Calculated properties

cesium thallium bromide (CsTlBr3) (space group Pm-3m) / PBE+D4 / density of states within about 0.2 eV of the Fermi level: 0.232 states/eV per atom
Rh-Co compound RhCo (space group P-6m2), (0001) biaxial strain, ε = +2% / DFT-PBE (remark: doubtful) / density of states within about 0.2 eV of the Fermi level: 1.043 states/eV per atom
Fe2GeSi (space group P21), at 3 GPa / DFT-PBE / density of states within about 0.2 eV of the Fermi level: 0.861 states/eV per atom / spin polarisation near the Fermi level: -58.40 % / largest spin moment on one atom: 1.076 μB
Ir-Cu-Ga compound IrCuGa6 (space group P-6m2) / DFT-PBEsol / density of states within about 0.2 eV of the Fermi level: 0.392 states/eV per atom
L12 ScAl3, at p = 12 GPa / DFT-r2SCAN / density of states within about 0.2 eV of the Fermi level: 0.263 states/eV per atom / mean Fermi velocity: 8.640 10⁵ m/s
hafnium molybdenum phosphide (HfMoP2) (space group Imm2), -1.6% [001] uniaxial strain / DFT-PBE / density of states within about 0.2 eV of the Fermi level: 0.185 states/eV per atom / mean Fermi velocity: 3.015 10⁵ m/s / energy relative to the unstrained cell: 2.545 meV/atom / uniaxial stress, positive in tension: -3.123 GPa
Co-Pd compound CoPd (space group P3m1), +1.5% [1-100] uniaxial strain / DFT-PBEsol / density of states within about 0.2 eV of the Fermi level: 0.944 states/eV per atom / spin polarisation near the Fermi level: -67.78 % / largest spin moment on one atom: 1.944 μB / energy relative to the unstrained cell: 2.187 meV/atom / uniaxial stress, positive in tension: 3.619 GPa; vs experiment: unstrained CoPd (alloy, Fm-3m): ordered moment = 2 μB (for Co, neutron diffuse scattering)
Fe-Mn compound Fe2Mn (space group I4/mmm) / WC (remark: doubtful) / density of states within about 0.2 eV of the Fermi level: 1.135 states/eV per atom / mean Fermi velocity: 3.260 10⁵ m/s / spin polarisation near the Fermi level: -10.04 % / largest spin moment on one atom: 1.464 μB
ordered InGa0.5Al0.5Se3 (space group R3), +2.25% [0001] uniaxial strain / DFT-PBEsol (remark: doubtful) / density of states within about 0.2 eV of the Fermi level: 0.015 states/eV per atom
vanadium bismuth antimonide (V3BiSb) (space group R-3m) / DFT-r2SCAN / density of states within about 0.2 eV of the Fermi level: 0.959 states/eV per atom
GaAlNAs (space group P3m1) / DFT-PBE / density of states within about 0.2 eV of the Fermi level: 0.103 states/eV per atom
HfZr4N5 (space group Immm) / DFT (LDA) / density of states within about 0.2 eV of the Fermi level: 0.302 states/eV per atom
TiSeTe (space group R3m), on the lattice of MoSeTe / DFT-r2SCAN / density of states within about 0.2 eV of the Fermi level: 0.673 states/eV per atom / mean Fermi velocity: 2.694 10⁵ m/s
rock-salt InSe / rVV10 / density of states within about 0.2 eV of the Fermi level: 0.532 states/eV per atom / mean Fermi velocity: 7.937 10⁵ m/s
ZrTaF6 (space group Fm-3m) / DFT-r2SCAN / density of states within about 0.2 eV of the Fermi level: 0.853 states/eV per atom / elastic constant C11: 270.9 GPa / elastic constant C12: 22.81 GPa / elastic constant C44: -7.25 GPa
PdRuSi (space group P-62m) / WC / density of states within about 0.2 eV of the Fermi level: 0.903 states/eV per atom / spin polarisation near the Fermi level: -8.08 % / largest spin moment on one atom: 0.189 μB
ordered GeS1.5Se0.5 (space group P3m1), fixed Pt2S3Se cell / vdW-DF-C09 / density of states within about 0.2 eV of the Fermi level: 0.196 states/eV per atom
lead zinc selenide (PbZnSe2) (space group R-3m), (0001) biaxial strain, ε = -1.2% / DFT-PBEsol (remark: doubtful) / density of states within about 0.2 eV of the Fermi level: 0.061 states/eV per atom
PrBi2O4I (space group P4/mmm), +1% [100] uniaxial strain / DFT-PBEsol / density of states within about 0.2 eV of the Fermi level: 1.049 states/eV per atom / spin polarisation near the Fermi level: 96.97 % / largest spin moment on one atom: 1.792 μB / energy relative to the unstrained cell: 0.666 meV/atom / uniaxial stress, positive in tension: 1.106 GPa
ordered Zr0.2Ti0.8N (space group R-3m) / DFT-r2SCAN / density of states within about 0.2 eV of the Fermi level: 0.415 states/eV per atom
Ti-Cd-Pb compound Ti2CdPb (space group Pmmm), +1.5% (001) biaxial strain, out-of-plane dimension fixed / DFT-PBE / density of states within about 0.2 eV of the Fermi level: 0.894 states/eV per atom / mean Fermi velocity: 3.010 10⁵ m/s / energy relative to the unstrained cell: 5.563 meV/atom / mean in-plane stress, positive in tension: 2.888 GPa
lead titanium sulfide (PbTiS4) (space group Cmmm) / DFT-PBEsol / density of states within about 0.2 eV of the Fermi level: 0.403 states/eV per atom
V-W compound VW3 (space group Cmmm), (001) biaxial strain, ε = +1% / DFT-r2SCAN / density of states within about 0.2 eV of the Fermi level: 0.459 states/eV per atom
La-Au compound LaAu (space group Cmcm) / revTPSS / density of states within about 0.2 eV of the Fermi level: 0.765 states/eV per atom / mean Fermi velocity: 4.183 10⁵ m/s
potassium silver gallium hydride (K2AgGaH6) (space group Fm-3m), at p = 3 GPa / PBE+D3(BJ) / density of states within about 0.2 eV of the Fermi level: 0.096 states/eV per atom
L10 NiFe (space group P4/mmm), -0.75% uniaxial strain along [001] / DFT-PBEsol / density of states within about 0.2 eV of the Fermi level: 0.647 states/eV per atom / mean Fermi velocity: 4.585 10⁵ m/s / spin polarisation near the Fermi level: -45.20 % / largest spin moment on one atom: 2.671 μB; vs experiment: unstrained Fe0.5Ni0.5 (alloy, Fm-3m): ordered moment = 2.54 μB (single crystal, for Fe, 300 K, disordered, neutron scattering)
silver bismuth selenide (AgBiSe2) (space group P4/mmm) / WC / density of states within about 0.2 eV of the Fermi level: 0.261 states/eV per atom
ordered W0.5Mo0.5Ge0.5Si1.5 (space group Cm), (001) biaxial strain, ε = +3% / DFT-PBEsol / density of states within about 0.2 eV of the Fermi level: 0.169 states/eV per atom / energy relative to the unstrained cell: 35.38 meV/atom / mean in-plane stress, positive in tension: 12.93 GPa
palladium nickel platinum germanide (Pd2NiPtGe4) (space group Pm), (001) biaxial strain, ε = -2.4% / TPSS / density of states within about 0.2 eV of the Fermi level: 0.342 states/eV per atom
IrPt (space group Pm-3m) / LAK / density of states within about 0.2 eV of the Fermi level: 1.367 states/eV per atom / mean Fermi velocity: 4.026 10⁵ m/s
Li-Au-Bi compound Li2AuBi (space group F-43m), at p = 2.5 GPa / DFT-PBE / density of states within about 0.2 eV of the Fermi level: 0.117 states/eV per atom
Pt-Ag compound PtAg3 (space group P2/m) / LAK / density of states within about 0.2 eV of the Fermi level: 0.304 states/eV per atom / mean Fermi velocity: 9.300 10⁵ m/s